DFT results

crystal, symmetry, case, method, remark, result, measured
Zr3CuAuIn, "P4/mmm, no. 123", 1/1 superlattice, PET-MAD-S 1.6 (machine-learned potential), -, arithmetic mean of the Voigt and Reuss shear moduli 32.28 GPa; Young's modulus E in the Hill approximation 87.20 GPa; single-crystal elastic constant C11 130.8 GPa; single-crystal elastic constant C12 71.15 GPa; single-crystal elastic constant C13 86.50 GPa; single-crystal elastic constant C33 127.3 GPa, -
3R-copper aluminum oxide, -, -, DFT (PBEsol), -, volume per atom 9.9 Å³/atom, volume = 10.04 Å³/atom (diffraction)
ScGaGeTe, "P2/m, no. 10", 1/1 superlattice, DFT (r2SCAN), -, density of states N(E) averaged over approximately E_F ± 0.4 eV 0.382 states/eV per atom, -
Mo2SiGe3, "Amm2, no. 38", -, DFT (LDA), doubtful: it includes the strain energy of another functional's geometry, E_f -0.30 eV per atom, -